Calculations on rock-salt ZnO [Fm-3m] with LDA yield an average volume per atom of 9.5 Å3/atom. Experimentally, ZnO (P63mc) has a volume of 11.80 Å³/atom (diffraction).
With PBEsol, we obtain for TaW<sub>3</sub> [Pm-3m] (on the lattice of TaCo3) a calculated band gap of 0.00 eV.
Calculations on TaWVRu [F-43m] with r²SCAN yield a resistivity ρ at 300 K of 15.0 uOhm cm.
Calculations on Ga<sub>2</sub>AlP<sub>2</sub>As [P3m1] with PBEsol yield a reciprocal of the direction-averaged inverse hole effective mass of 0.224 m_0, a G<sub>Hill</sub> of 47.38 GPa, a VRH-averaged elastic modulus E of 118.8 GPa, a C<sub>11</sub> of 151.9 GPa and a C<sub>12</sub> of 48.70 GPa.
Calculations on L21 ScAu<sub>2</sub>In with LDA yield an E<sub>f</sub> of -0.70 eV/atom.
With PBEsol, we obtain for PbSb2O6 [P-31m] a unit-cell edge length a of 5.334 Å, a unit-cell edge length c of 5.366 Å, a calculated density of 6.866 g/cm^3, an average distance from each atom to its closest neighbor of 2.070 Å, a shortest O–neighbor distance in the first coordination shell of 2.010 Å and a first-shell O bond distance (max.) of 2.010 Å. In the lab, it shows a = 5.298, c = 5.375 Å (hexagonal, X-ray diffraction).
Calculations on zinc-blende ZnSe [F-43m] (+1.6% biaxial strain in the (001) plane) with Stillinger-Weber (force field) (remark: without LO-TO splitting) yield a top zone-centre optical mode of 335 cm-1. As measured, unstrained ZnSe (zincblende, F-43m) has a highest zone-centre phonon of 207 cm⁻¹ (Raman scattering).
Calculations on PdTe<sub>2</sub> [P-3m1] with PBEsol yield an average volume per atom of 23.9 Å3/atom. In the lab, PdTe2 (P-3m1) shows a volume of 23.90 Å³/atom (113 K, diffraction).